Calculated properties

r2SCAN+rVV10 gives V2CrFe [Fm-3m] a density of states within about 0.2 eV of the Fermi level of 0.339 states/eV per atom and a mean Fermi velocity of 3.443 10⁵ m/s.

BEEF-vdW gives Ni3In [P63/mmc] (at 8 GPa) a density of states within about 0.2 eV of the Fermi level of 1.080 states/eV per atom, a spin polarisation near the Fermi level of -40.46 % and a largest spin moment on one atom of 0.163 μB.

PBEsol predicts that Mn2Ge [P63/mmc] has a density of states within about 0.2 eV of the Fermi level of 0.942 states/eV per atom, a spin polarisation near the Fermi level of -20.02 % and a largest spin moment on one atom of 2.163 μB.

r²SCAN predicts that SrBiF6 [R-3m] (at 8 GPa) has a density of states within about 0.2 eV of the Fermi level of 0.333 states/eV per atom.

r²SCAN gives Lu2GeO2 [I4/mmm] a density of states within about 0.2 eV of the Fermi level of 0.327 states/eV per atom.

PBEsol gives Mg2La2Sb2O [I4/mmm] a density of states within about 0.2 eV of the Fermi level of 0.571 states/eV per atom, a shear modulus (Hill average) of 41.89 GPa, a Young's modulus (Hill average) of 105.2 GPa, an elastic constant C11 of 112.2 GPa, an elastic constant C12 of 62.51 GPa and an elastic constant C13 of 36.71 GPa.

LDA predicts that USbTe [P4/nmm] has a density of states within about 0.2 eV of the Fermi level of 2.676 states/eV per atom, a spin polarisation near the Fermi level of 88.62 % and a largest spin moment on one atom of 2.199 μB. Experimentally, it has an ordered moment of 1.93 μB (tetragonal P4/nmm, single crystal, for U, magnetization).

PBEsol gives Cu5Pd [P4/mmm] a density of states within about 0.2 eV of the Fermi level of 0.348 states/eV per atom.

rev-vdW-DF2 gives NbW2S5Te [Cm] (under biaxial strain of -0.5% in the (010) plane) a density of states within about 0.2 eV of the Fermi level of 0.395 states/eV per atom, an energy relative to the unstrained cell of 0.490 meV/atom and a mean in-plane stress, positive in tension of -0.626 GPa.

SCAN gives Sc5GaTe4 [I4/m] (at 0.5 GPa) a density of states within about 0.2 eV of the Fermi level of 0.482 states/eV per atom.

PBEsol+SOC gives TiMn2Se6 [P-3m1] a density of states within about 0.2 eV of the Fermi level of 0.478 states/eV per atom, a largest spin moment on one atom of 2.969 μB and a largest orbital moment on one atom, in size of 0.032 μB.

rev-vdW-DF2 predicts that SnReSe4 [P2/m] has a density of states within about 0.2 eV of the Fermi level of 0.657 states/eV per atom, a spin polarisation near the Fermi level of 18.08 % and a largest spin moment on one atom of 0.762 μB.

r²SCAN predicts that HfTiCu3 [P4mm] has a density of states within about 0.2 eV of the Fermi level of 0.350 states/eV per atom, a spin polarisation near the Fermi level of -7.81 % and a largest spin moment on one atom of 0.341 μB.

PBEsol gives Pd2Co3Pt2Ni [I-4m2] (under biaxial strain of +1.5% in the (100) plane) (remark: doubtful: the cells may differ in a second way, such as a distortion that only some of them made, so their differences needn't come from the stated change) a density of states within about 0.2 eV of the Fermi level of 1.179 states/eV per atom.

TPSS gives RaN2 [C2/c] (+1.5% biaxial strain in the (010) plane, other dimensions held) a density of states within about 0.2 eV of the Fermi level of 0.591 states/eV per atom.

PBEsol predicts that Pd2Pb [P6_3/mmc] (under biaxial strain of +2% in the (0001) plane, other dimensions fixed) (remark: doubtful: the average over energy may be far from the value at the Fermi level itself, and can even change the other way) has a density of states within about 0.2 eV of the Fermi level of 0.516 states/eV per atom.

r²SCAN gives CuZr2Sb3 [P-4m2] a density of states within about 0.2 eV of the Fermi level of 0.496 states/eV per atom, a shear modulus (Hill average) of 48.90 GPa, a Young's modulus (Hill average) of 125.7 GPa, an elastic constant C11 of 156.3 GPa, an elastic constant C12 of 70.34 GPa and an elastic constant C13 of 65.09 GPa.

PBEsol predicts that K2TaCl6 [Fm-3m] (+0.5% biaxial strain in the (110) plane) has a density of states within about 0.2 eV of the Fermi level of 0.897 states/eV per atom, an energy relative to the unstrained cell of -0.100 meV/atom and a mean in-plane stress, positive in tension of 0.165 GPa.

PBEsol gives Cu [Fm-3m] (-1.5% uniaxial strain along [001]) a density of states within about 0.2 eV of the Fermi level of 0.298 states/eV per atom, a mean Fermi velocity of 10.92 10⁵ m/s, an energy relative to the unstrained cell of 0.736 meV/atom and a uniaxial stress, positive in tension of -1.294 GPa.

PBEsol predicts that Zr4CrFe3 [P4/mmm] has a density of states within about 0.2 eV of the Fermi level of 0.718 states/eV per atom, a spin polarisation near the Fermi level of -36.58 % and a largest spin moment on one atom of 1.354 μB.

r²SCAN gives Sr2WO4 [I4/mmm] (under biaxial strain of +1% in the (100) plane) a density of states within about 0.2 eV of the Fermi level of 0.304 states/eV per atom, an energy relative to the unstrained cell of 1.834 meV/atom and a mean in-plane stress, positive in tension of 2.222 GPa.

HSEsol predicts that Nb6Sn2As [P-62m] has a density of states within about 0.2 eV of the Fermi level of 0.666 states/eV per atom.

PBEsol gives AgCu2Al [Pm] a density of states within about 0.2 eV of the Fermi level of 0.282 states/eV per atom.

r²SCAN gives NiAs-type IrSn (under biaxial strain of +1.5% in the (11-20) plane, other dimensions fixed) a density of states within about 0.2 eV of the Fermi level of 0.383 states/eV per atom, a mean Fermi velocity of 7.995 10⁵ m/s, an energy relative to the unstrained cell of 10.42 meV/atom and a mean in-plane stress, positive in tension of 5.525 GPa.